Computed values

Compound & Space group & System & Method & Remark & Result & experimental value \\
\hline
SnSe$_2$ & Fd$\bar{3}$m, cubic & - & DFT (r2SCAN) & - & volume 27 Å³/atom & SnSe2 (P-3m1): volume 25.64 Å³/atom (diffraction) \\
InLiSe & C2/m, monoclinic & external pressure of 4 GPa & DFT (r2SCAN) & - & lattice constant a 6.350 Å; lattice constant b 8.409 Å; lattice constant c 10.79 Å; density 4.636 g/cm³; mean distance to the nearest neighbour 2.455 Å; mean distance from the Se site to its first shell of neighbours 2.414 Å & - \\
ordered Sn$_{0.5}$Ge$_{0.5}$ & I$\bar{4}$m2, tetragonal & external pressure of 4 GPa & DFT-PBEsol & - & density of states within about 0.2 eV of the Fermi level 0.404 states/eV per atom; mean Fermi velocity 13.02 10⁵ m/s & - \\
ordered Mg$_{0.2}$Zn$_{0.8}$O & R3m, rhombohedral & - & DFT-PBE & - & hole mass (harmonic mean over directions) 0.569 m_e & - \\
CdMnTi$_2$O$_6$ & R3, rhombohedral & - & LDA+U & - & largest spin moment on one atom 4.566 μB & - \\
HfSnS$_3$O & Cm, monoclinic & +3.6% uniaxial deformation along [010] & DFT-PBEsol & doubtful: the gap is so narrow that the bands may be inverted & mean electron effective mass 0.36 m_e & - \\
GeSi$_2$N$_4$ & P2$_1$/m, monoclinic & -0.5% uniaxial deformation along [001] & DFT-PBE & - & longest distance from N to its first shell of neighbours 1.865 Å; mean transverse strain 0.142 % & - \\
GeSiO4 & Cmmm & +1.6% biaxial strain in the (001) plane, other dimensions held & DFT-PBE & - & mean distance to the nearest neighbour 1.840 Å; shortest distance from Ge to its first shell of neighbours 1.879 Å; longest distance from Ge to its first shell of neighbours 1.999 Å & - \\
ordered WS$_{0.25}$Se$_{1.75}$ & P3m1, trigonal & - & LAK & - & calculated band gap 0.9 eV & - \\
Ta$_2$VN$_3$ & P$\bar{6}$, hexagonal & under biaxial strain of -1.5% in the (0001) plane & DFT (LDA) & - & volume 10 Å³/atom & - \\
Li$_2$Cu$_2$NCl & Immm, orthorhombic & under biaxial strain of +1% in the (010) plane & PBE0 & - & calculated band gap 3.4 eV & - \\
Ag$_2$Sn & R$\bar{3}$m, rhombohedral & - & DFT-PBE & - & density of states within about 0.2 eV of the Fermi level 0.289 states/eV per atom; mean Fermi velocity 11.24 10⁵ m/s & - \\
MgZn$_5$S$_4$Te$_2$ & P3m1, trigonal & under biaxial strain of +3% in the (0001) plane & DFT-PBEsol & - & mean electron effective mass 0.14 m_e & - \\
Ni$_2$Al & P$\bar{3}$m1, trigonal & under biaxial strain of +2% in the (11$\bar{2}$0) plane & DFT (LDA) & - & strain normal to the (11-20) plane -1.464 % & - \\
B$_2$NP & P3m1, trigonal & - & RPBE & - & hole mass (harmonic mean over directions) 0.315 m_e & - \\
ordered GaP$_{0.5}$As$_{0.5}$ & P3m1, trigonal & at the lattice parameters of In$_2$PAs & GFN1-xTB (tight binding) & - & lowest optical phonon at the zone centre (negative if imaginary) 66.04 cm⁻¹ & - \\
Cd$_3$ZnSeTe$_3$ & R3m, rhombohedral & - & PET-MAD-S 1.6 (machine-learned potential) & - & lowest optical phonon at the zone centre (negative if imaginary) 19.48 cm⁻¹ & - \\
Mn$_2$ZrTiO$_6$ & R3, rhombohedral & under biaxial strain of +1.5% in the (0001) plane & DFT (LDA) & - & largest spin moment on one atom 4.226 μB; energy relative to the unstrained cell 4.820 meV/atom; mean in-plane stress, positive in tension 5.008 GPa & - \\
HfTa2WC4 & R3m & -3% biaxial strain in the (0001) plane & DFT-PBEsol & - & density of states within about 0.4 eV of the Fermi level 0.296 states/eV per atom; energy relative to the unstrained cell 42.50 meV/atom; mean in-plane stress, positive in tension -20.97 GPa & - \\
Mn3GaN & P4/mmm & +3% biaxial strain in the (001) plane, other dimensions held & DFT-PBEsol & not the ground state; doubtful: the cells may be in different spin or electronic states, so their differences needn't come from the stated change & density of states within about 0.4 eV of the Fermi level 0.905 states/eV per atom; largest spin moment on one atom 1.852 μB; energy relative to the unstrained cell 23.91 meV/atom; mean in-plane stress, positive in tension 10.38 GPa & unstrained Mn3GaN (cubic, Pm-3m): ordered moment 2.34 μB (for Mn, 4.2 K) \\
Sn5CdO6 & Pmm2 & - & SevenNet-0 (machine-learned potential) & doubtful: it includes the strain energy of another functional's geometry & formation energy -1.2 eV/atom & - \\
HgPtAs2 & R3m & - & DFT-PBE & - & density 8.923 g/cm³; mean distance to the nearest neighbour 2.471 Å; lattice constant a 4.174 Å; lattice constant c 20.18 Å; mean distance from the Hg site to its 4 nearest neighbours 2.686 Å & - \\
GeSi9 & R3m & -2% uniaxial strain along [1-100] & DFT-PBE & - & volume 20 Å³/atom & - \\
MgZnO2 & P4mm & -0.75% uniaxial strain along [001] & DFT-PBEsol & - & energy relative to the unstrained cell 0.363 meV/atom; uniaxial stress, positive in tension -1.566 GPa & - \\
CdSiN$_2$ & P3m1, trigonal & at the lattice parameters of ZnSiN$_2$ & r2SCAN0 & - & calculated band gap 2.2 eV & - \\
Ti2NbVN4 & C2/m & +1.2% biaxial strain in the (001) plane & GFN1-xTB (tight binding) & - & volume 8 Å³/atom & - \\
Bi$_2$FeAlO$_6$ & P4/mmm, tetragonal & - & DFT-PBEsol & - & density of states within about 0.2 eV of the Fermi level 0.309 states/eV per atom; spin polarisation near the Fermi level -58.55 % & - \\
HfWO$_5$ & I4mm, tetragonal & - & DFT-PBEsol & - & mean electron effective mass 0.44 m_e & - \\
C15 ScNi$_2$ & - & under biaxial strain of +1% in the (001) plane & DFT-PBEsol & - & volume 13 Å³/atom & unstrained ScNi2 (Fd-3m): volume 13.72 Å³/atom (diffraction) \\
SrGd$_2$Rh$_8$B$_6$ & Fmmm, orthorhombic & - & PBE+U & - & largest spin moment on one atom 6.930 μB & - \\
W$_2$MoSi$_6$ & C2/m, monoclinic & - & PET-MAD-S 1.6 (machine-learned potential) & - & shear modulus (Hill average) 175.3 GPa; Young's modulus (Hill average) 406.2 GPa & - \\
Pb3S2Se & Immm & -1.5% uniaxial strain along [100] & DFT-PBEsol & - & volume 26 Å³/atom & - \\